Calculated properties

At the DFT-PBEsol level, AuAgCuZn [F-43m] shows a density of states within about 0.2 eV of the Fermi energy of 0.278 states/eV per atom, a Fermi-surface average of vF of 12.59 10⁵ m/s, a Hill-averaged shear modulus GH of 25.06 GPa, a VRH-averaged elastic modulus E of 71.05 GPa, an elastic stiffness constant C11 of 146.5 GPa and an elastic stiffness constant C12 of 142.7 GPa. As measured, BeS (F-43m) has a formation enthalpy of -233 kJ/mol (298 K, thermochemical tables). According to optB86b-vdW, BeS [P-3m1] has a heat of formation of -1.1 eV per atom. At the MS2 level, YPt2Pd [P4/mmm] shows a heat of formation of -0.9 eV per atom. According to TM, RuAl5 [I4/mcm] has an average volume per atom of 16 A^3/atom. At the PET-OMAD-S+D3(BJ) (machine-learned potential) level, BeCdHg2Te4 [P-42m] shows a Hill-averaged shear modulus GH of 15.00 GPa, a VRH-averaged elastic modulus E of 40.90 GPa, an elastic stiffness constant C11 of 62.21 GPa, an elastic stiffness constant C12 of 44.44 GPa, an elastic stiffness constant C13 of 43.61 GPa and an elastic stiffness constant C33 of 60.21 GPa. According to DFT-PBEsol, Hg3In3AsP2Se3 [Cm] has an average volume per atom of 27 A^3/atom. At the DFT (r2SCAN) level, In2Ga3AlSb6 [Pmm2] shows a minimum optical phonon frequency ω_min at the Γ point (imaginary modes negative) of 38.16 1/cm, an average lattice thermal conductivity at 300 K of 13.96 W/mK and a directionally averaged lattice thermal conductivity at 300 K without isotope scattering of 14.09 W/mK. According to DFT (r2SCAN), Sc2PN [P4/mmm] (at 4.5 GPa) has a unit-cell edge length a of 3.458 angstrom, a c lattice constant of 4.937 angstrom, a D_calc of 3.795 g/cm3, a nearest-neighbor distance averaged over all atoms of 2.445 angstrom, a minimum distance from N to its nearest neighbors of 2.445 angstrom and a largest N–ligand distance in the first coordination shell of 2.468 angstrom. At the optB88-vdW level, TiMnRhSi [F-43m] shows a heat of formation of -0.7 eV per atom. At the DFT (LDA) level, Mg5ZnO6 [P-6m2] shows a heat of formation of -2.9 eV per atom. According to PET-OMat-S (machine-learned potential), Ti2NAs [P6_3/mmc] (remark: without LO-TO splitting) has a highest optical phonon frequency at Γ of 511 1/cm. At the HISS level, Ga5AlN4As2 [P3m1] shows a density of states within about 0.4 eV of the Fermi energy of 0.053 states/eV per atom. According to optB88-vdW, BaZn3Al [I4mm] has a heat of formation of -0.3 eV per atom. At the r2SCAN+D3(BJ) level, Hf2NbSe2Te4 [P3m1] (+0.5% uniaxial strain along [11-20]) shows a unit-cell edge length a of 3.793 angstrom, a c lattice constant of 19.85 angstrom, a D_calc of 7.486 g/cm3, a nearest-neighbor distance averaged over all atoms of 2.780 angstrom, a minimum distance from Se to its nearest neighbors of 2.676 angstrom and a largest Se–ligand distance in the first coordination shell of 2.681 angstrom. At the vdW-DF3-opt1 level, SrSn2Bi [P4/mmm] shows a heat of formation of -0.5 eV per atom. According to GW (G0W0@r2SCAN), Rb3SbTe3 [R3m] (on the lattice of Cs3SbTe3) has a theoretical Eg^dir of 2.395 eV. According to N12, Au3Sn2Pb [R32] has a heat of formation of -0.1 eV per atom. When Hf2Rh (Ti2Ni type, Fd-3m) is measured, the band gap is 0 eV (a metal, no gap). At the hybrid DFT (HSE06) level, Hf2Rh [P-3m1] shows a theoretical bandgap energy of 0.0 eV. According to optB88-vdW, Bi4Sb2S3 [P-3m1] has a heat of formation of -0.2 eV per atom. At the hybrid DFT (HSE06) level, Sn2Ge3S2Te3 [Cm] (+1% uniaxial strain along [100]) shows an average volume per atom of 27 A^3/atom. According to DFT (LDA), YAlPAs [P3m1] has a heat of formation of -0.6 eV per atom. At the SevenNet-0 (machine-learned potential) level, Zn6Se5O [Pm] (on the lattice of Zn6S5O) shows a minimum optical phonon frequency ω_min at the Γ point (imaginary modes negative) of 32.48 1/cm. At the DFT-PBEsol level, Cs5AgCl4 [I4/mmm] (-0.8% uniaxial strain along [001]) shows an average volume per atom of 42 A^3/atom. Experimentally, Te (trigonal, P3121) at ambient pressure has a linear thermal expansion coefficient of -1.6 10⁻⁶/K (single crystal, along c, 293 to 373 K). According to DFT (r2SCAN), Te [P3_121] (at 1 GPa) (remark: doubtful: two programs disagree under PBEsol) has a c-axis coefficient of thermal expansion (CTE) at 300 K of -1.114 10⁻⁶/K.